{"compound": "In7As2Sb5", "space_group": "R3m", "method": "PBEsol", "remark": "without LO-TO splitting", "highest phonon wavenumber at q = 0 (without LO–TO splitting) [cm-1]": 204}
{"compound": "Sr2Ag2NiO2Se2", "space_group": "I4/mmm, tetragonal", "method": "r2SCAN", "remark": "doubtful; without LO-TO splitting", "highest phonon wavenumber at q = 0 (without LO–TO splitting) [cm-1]": 440}
{"compound": "Au3Sn2In", "space_group": "P-6m2, hexagonal", "method": "PBEsol", "remark": "without LO-TO splitting", "highest phonon wavenumber at q = 0 (without LO–TO splitting) [cm-1]": 150}
{"compound": "H5NCl2", "space_group": "Imm2, orthorhombic", "method": "PBEsol+D3(BJ)", "remark": "without LO-TO splitting", "highest phonon wavenumber at q = 0 (without LO–TO splitting) [cm-1]": 3187}
{"compound": "W4S3Se5", "space_group": "P3m1, trigonal", "system": "-2.4% isotropic strain within the (0001) plane", "method": "rVV10", "remark": "without LO-TO splitting", "highest phonon wavenumber at q = 0 (without LO–TO splitting) [cm-1]": 404}
{"compound": "Ga3AlP2Sb2", "space_group": "P3m1", "method": "r2SCAN", "remark": "without LO-TO splitting", "highest phonon wavenumber at q = 0 (without LO–TO splitting) [cm-1]": 428}
{"compound": "MnFe", "space_group": "P-6m2, hexagonal", "method": "PBEsol", "remark": "without LO-TO splitting", "highest phonon wavenumber at q = 0 (without LO–TO splitting) [cm-1]": 274}
{"compound": "BeZn2Se3", "space_group": "Imm2", "system": "on the lattice of BeZn2S3", "method": "BLYP+U", "remark": "without LO-TO splitting", "highest phonon wavenumber at q = 0 (without LO–TO splitting) [cm-1]": 551, "lab value": "unstrained BeZn2Se3 (alloy, F-43m): highest zone-centre phonon = 466 cm⁻¹ (Raman backscattering)"}